Calculated properties

Q: What does r²SCAN, of the electrons alone, at long wavelengths give for Cl2CuIn [#119]?
A: The RI is 2.441 and the optical birefringence is 0.078.

Task: estimate the r²SCAN, of the electrons alone, at long wavelengths result for MoO6RbV [#9].
Answer: RI 2.215 and optical birefringence 0.152

Task: estimate the r²SCAN, of the electrons alone, at long wavelengths result for Ca3AsN [Pnma].
Answer: RI 2.718 and optical birefringence 0.008

Task: estimate the r²SCAN, of the electrons alone result for AgBr4Na3 [#221].
Answer: RI 1.825 and optical birefringence 0.000

Task: estimate the r²SCAN, of the electrons alone, at long wavelengths result for potassium aluminium molybdate [#164].
Answer: RI 1.719 and optical birefringence 0.038

Task: estimate the r²SCAN, of the electrons alone, at long wavelengths result for monoclinic gallium sesquisulfide [#9].
Answer: RI 2.338 and optical birefringence 0.060
In experiments on it, the size of the birefringence is 0.0239 (β, monoclinic, single crystal).

Task: estimate the r²SCAN, of the electrons alone, at long wavelengths result for BaH2O4 [#56].
Answer: RI 1.690 and optical birefringence 0.059

Q: What does r²SCAN, of the electrons alone, at long wavelengths give for RbTaO3 [R3m]?
A: The RI is 2.189 and the optical birefringence is 0.048.

Task: estimate the r²SCAN, of the electrons alone, at long wavelengths result for ClO4PaPb2 [#123].
Answer: RI 2.360 and optical birefringence 0.001

Task: estimate the r²SCAN, of the electrons alone, at long wavelengths result for Sr2ZrTeO6 [C2/m].
Answer: RI 2.310 and optical birefringence 0.020

Q: What does r²SCAN, of the electrons alone, at long wavelengths give for K3O12Sc2V3 [#15]?
A: The RI is 1.858 and the optical birefringence is 0.058.

Task: estimate the r²SCAN, of the electrons alone, at long wavelengths result for Al2F15Lu3 [#167].
Answer: RI 1.415 and optical birefringence 0.007

Task: estimate the r²SCAN, of the electrons alone, at long wavelengths result for AgO6Pr3 [#2].
Answer: RI 2.299 and optical birefringence 0.446

Task: estimate the r²SCAN, of the electrons alone, at long wavelengths result for KNbO6W [#9].
Answer: RI 2.066 and optical birefringence 0.129

Task: estimate the r²SCAN, of the electrons alone, at long wavelengths result for GeOs4Si3 [#146].
Answer: RI 4.660 and optical birefringence 0.091

Q: What does r²SCAN, of the electrons alone, at long wavelengths give for 2H-tungsten(IV) selenide?
A: The RI is 3.319 and the optical birefringence is 1.438.
When it is measured, the refractive index is 4.5 and the size of the birefringence is 1.34 (layered, uniaxial, at 1550 nm, optically negative, spectroscopic ellipsometry).